Computed values

We ran GFN1-xTB (tight binding) on a sheet of WMoSe4 and found that its harmonic average of the effective mass of holes over crystal directions is 0.956 m_0.
We ran rVV10 on zinc-blende CdSe (F-43m) (+0.5% uniaxial strain along [110]) and found that its mean atomic volume is 30 A^3/atom. As measured, unstrained CdSe (P63mc) has a volume of 28.05 Å³/atom (diffraction).
We ran DFT (LDA) on Sc6Se2Te7 (C2/m) (remark: doubtful: it includes the strain energy of another functional's geometry) and found that its formation energy per atom is -1.3 eV/atom.
We ran DFT-PBE on VMoS5 (I4mm) and found that its mean atomic volume is 30 A^3/atom.
We ran DFT-PBE on ScBiAl2O6 (R3) (+1.6% uniaxial strain along [1-100], other dimensions held) and found that its average nearest-neighbor distance ⟨dNN⟩ is 1.979 Å, its shortest O–X distance (X in the first shell) is 1.889 Å and its longest O bond length in the first coordination shell is 2.363 Å.
We ran DFT-PBEsol on Cl3CsSr (Cmcm) (+0.75% biaxial strain in the (100) plane) and found that its electron band mass is 0.41 m_0.
We ran EAM (force field) on L12 Fe3Ni (Pm-3m) and found that its mean atomic volume is 11 A^3/atom.
When HfF2Cl2 (Cmmm) is calculated with HSE06@PBE, the theoretical bandgap is 4.9 eV.
We ran DFT-PBEsol on ordered Sr0.5Ca0.5HfO3 (Pmm2) (on the lattice of BaCaHf2O6) and found that its average nearest-neighbor distance ⟨dNN⟩ is 2.120 Å and its mean Sr-site bond distance (CN = 12) is 2.923 Å.
When O2Sn (P6222) (on the lattice of TiO2) is calculated with r2SCANh, the theoretical bandgap is 3.8 eV. Experimentally, unstrained O2Sn (P42/mnm) has a band gap of 3.6 eV (300 K, optical).
We ran DFT-PBEsol on GeO6Si2 (C222) (-2.25% biaxial strain in the (001) plane) and found that its theoretical bandgap is 4.6 eV.
When AlInO3 (R32) is calculated with DFT-PBE, the lattice parameter along the a axis is 5.240 Å, the lattice parameter c is 13.76 Å, the crystallographic density Dx is 5.777 g/cm3, the average nearest-neighbor distance ⟨dNN⟩ is 1.991 Å, the shortest Al–X distance (X in the first shell) is 1.941 Å and the longest Al bond length in the first coordination shell is 2.002 Å.